Formula & Symmetry & System & Theory & Remark & Result & experimental value \\
\hline
ordered In$_{0.75}$Ga$_{0.25}$Te$_{0.5}$Se$_{0.5}$ & P3m1, No. 156 & - & PBE+rVV10L & doubtful: it includes the strain energy of another functional's geometry & heat of formation -0.38 eV/atom & - \\
ScP & P63/mmc & - & DFT-PBE & - & DOS near E$_F$ (about ±0.2 eV) 0.149 states/eV per atom & - \\
B3 AlP & - & (001) in-plane biaxial strain of -0.8% & DFT-PBE & without LO-TO splitting & highest Γ-point phonon frequency 433 cm^-1 & unstrained AlP (F-43m): zone-centre TO phonon 54.6 meV (300 K) \\
AlB2-type ScB2 & P6/mmm & -1.5% uniaxial strain along [1-100], other dimensions held & DFT (r2SCAN) & - & DOS near E$_F$ (about ±0.2 eV) 0.281 states/eV per atom; average v$_F$ 6.347 10⁵ m/s; energy difference ΔE with respect to the unstrained lattice 3.892 meV atom⁻¹; applied uniaxial stress (σ > 0 for tension) -8.052 GPa & - \\
κ-Al$_2$O$_3$ & - & - & r2SCAN+D3(BJ)-ATM & - & electron effective mass 0.39 m0 & - \\
Mn$_3$Ga & Pm, No. 6 & under biaxial strain of +1.5% in the (001) plane, other dimensions fixed & DFT-PBEsol & - & magnetic moment 0.00 μB/atom & unstrained Mn3Ga (D022, I4/mmm): saturation moment per atom 0.26 μB \\
BaSnZr$_2$O$_6$ & P4/mmm, No. 123 & - & DFT-PBEsol & - & computed minimum direct band gap 3.093 eV & - \\
Na$_2$CO$_3$ & C2/m, No. 12 & (001) in-plane biaxial strain of -1.5% & mBJ & - & computed minimum direct band gap 7.650 eV & - \\
ordered RuGe$_{0.75}$Si$_{0.25}$ & R3, No. 146 & under biaxial strain of +2% in the (0001) plane, other dimensions fixed & DFT-PBEsol & doubtful: the gap is so narrow that the bands may be crossed or inverted & computed band gap 0.12 eV & - \\
ScN & P6$_3$/mmc, No. 194 & (0001) in-plane biaxial strain of -0.75% & optB88-vdW & - & volume 13.3 Å3/atom & unstrained ScN (Fm-3m): volume 11.39 Å³/atom (diffraction) \\
stishovite (SiO$_2$) & - & - & DFT-PBEsol & doubtful: it includes the strain energy of another functional's geometry & heat of formation -2.80 eV/atom & formation enthalpy -874.4 kJ/mol (stishovite, 298 K) \\
ordered PbS$_{0.5}$Se$_{0.5}$ & R$\bar{3}$m, No. 166 & - & PW91 & - & computed minimum direct band gap 0.515 eV & PbS0.5Se0.5 (alloy, Fm-3m): band gap 0.33 eV (300 K) \\
PbGe$_5$C$_2$ & P3m1, No. 156 & - & MACE-MPA-0 (machine-learned potential) & doubtful: it includes the strain energy of another functional's geometry & heat of formation 0.47 eV/atom & - \\
diamond (C) & - & (111) in-plane biaxial strain of -0.5% & DFT-PBE & - & lowest zone-center optical phonon frequency (negative if imaginary) 1296 cm^-1 & - \\
Heusler MnCo$_2$Ge & - & - & DFT-PBEsol & - & magnetic moment 1.25 μB/atom & saturation moment per atom 1.28 μB (L21, spontaneous magnetisation at 4.2 or 5 K) \\
ordered LuTa$_{0.5}$Nb$_{0.5}$O$_4$ & P2, No. 3 & uniaxial [100] strain of -0.75% & DFT-PBE & - & volume 12.2 Å3/atom & - \\